With CHGNet 0.3.0 (machine-learned potential), we obtain for rhombohedral potassium niobium oxide (-1% [11$\bar{2}$0] uniaxial strain) a volume of 14 Å³/atom. In the lab, unstrained KNbO3 (P4mm) shows a volume of 12.98 Å³/atom (diffraction).
With PBE+D3(BJ), we obtain for Sn$_{4}$C$_{3}$Ge in Amm2 a volume of 19 Å³/atom.
Calculations on GeSb2Se4 in I-4m2 with LDA yield a volume of 25 Å³/atom.
Calculations on ordered CdS$_{0.6}$Se$_{0.4}$ in R3m with PBEsol+D3 yield a volume of 26 Å³/atom.
Calculations on MgHg2BeS4 in P3m1 with PBEsol yield a volume of 22 Å³/atom.
Calculations on Zn2SSe in P-4m2 with PBEsol yield a volume of 21 Å³/atom.
Calculations on ordered HfMoS$_{1.5}$Te$_{2.5}$ in Pm with r2SCAN+D3(BJ) yield a volume of 25 Å³/atom.
With MACE-MPA-0 (machine-learned potential), we obtain for Hf$_{2}$ZrCrN$_{4}$ in Pmm2 a volume of 11 Å³/atom.